Calculated properties

FeB-type TiSi (space group Pnma), neutral C interstitial, 32-atom cell | DFT-r2SCAN | density of states within about 0.4 eV of the Fermi level 0.398 states/eV per atom
monoclinic ordered TiSi$_{0.875}$Ge$_{0.125}$ (space group P2/m, monoclinic), Al substitutional on Si (site 5 of 5), 1 in 14 | DFT-PBEsol | density of states within about 0.4 eV of the Fermi level 0.599 states/eV per atom
W2B (space group I4/mcm), neutral N interstitial, 24-atom cell | vdW-DF-cx | density of states within about 0.4 eV of the Fermi level 0.511 states/eV per atom
tetragonal Pt$_{2}$Si | DFT-PBE | density of states within about 0.4 eV of the Fermi level 0.281 states/eV per atom
Si4GeC3 (space group P-43m), Sn substituting for Si, 1 in 16 | DFT (LDA) (remark: doubtful) | density of states within about 0.4 eV of the Fermi level 0.101 states/eV per atom
rhombohedral RuAu$_{4}$ (space group R$\bar{3}$m, rhombohedral), under +1.5% of biaxial strain in the (0001) plane ({111} on the underlying cubic axes) | PW91 | density of states within about 0.4 eV of the Fermi level 0.725 states/eV per atom | spin polarisation near the Fermi level -1.88 % | largest spin moment on one atom 0.794 μB
trigonal Cu$_{2}$CdSnO$_{4}$ (space group P312, trigonal), neutral O vacancy (4-fold site), 24-atom cell | DFT-PBE (remark: doubtful) | density of states within about 0.4 eV of the Fermi level 0.140 states/eV per atom
TaSnS3Se (space group Pm) | r2SCAN+D3(BJ) | density of states within about 0.4 eV of the Fermi level 0.309 states/eV per atom
orthorhombic MnCoSi (space group Pnma, orthorhombic) | DFT-PBEsol | density of states within about 0.4 eV of the Fermi level 0.699 states/eV per atom | spin polarisation near the Fermi level -21.43 % | largest spin moment on one atom 2.695 μB [lab value: ordered moment 2.2 μB (powder, for Mn, neutron diffraction)]
AuSb2 (space group Pa-3) | SCAN | density of states within about 0.4 eV of the Fermi level 0.404 states/eV per atom
AuCu3-type YPt$_{3}$ | DFT-r2SCAN (remark: doubtful) | density of states within about 0.4 eV of the Fermi level 0.582 states/eV per atom
orthorhombic Mn$_{2}$S$_{3}$O (space group Pmn2$_{1}$, orthorhombic) | DFT-PBEsol (remark: not the ground state) | density of states within about 0.4 eV of the Fermi level 0.445 states/eV per atom | spin polarisation near the Fermi level -1.31 % | largest spin moment on one atom 2.703 μB
rhombohedral CrVO$_{3}$ (space group R3c, rhombohedral) | DFT-r2SCAN | density of states within about 0.4 eV of the Fermi level 0.371 states/eV per atom | spin polarisation near the Fermi level -99.99 % | largest spin moment on one atom 2.201 μB
C15 Mg$_{2}$La (space group Fd$\bar{3}$m, cubic), Cd substitutional on Mg, 1 in 16 | SCAN | density of states within about 0.4 eV of the Fermi level 0.878 states/eV per atom
trigonal HfTiVN$_{3}$ (space group P$\bar{3}$m1, trigonal), Zr substitutional on Ti, 25% Zr | DFT-r2SCAN | density of states within about 0.4 eV of the Fermi level 0.510 states/eV per atom
Zr2Si (space group I4/mcm) | DFT (LDA) | density of states within about 0.4 eV of the Fermi level 0.578 states/eV per atom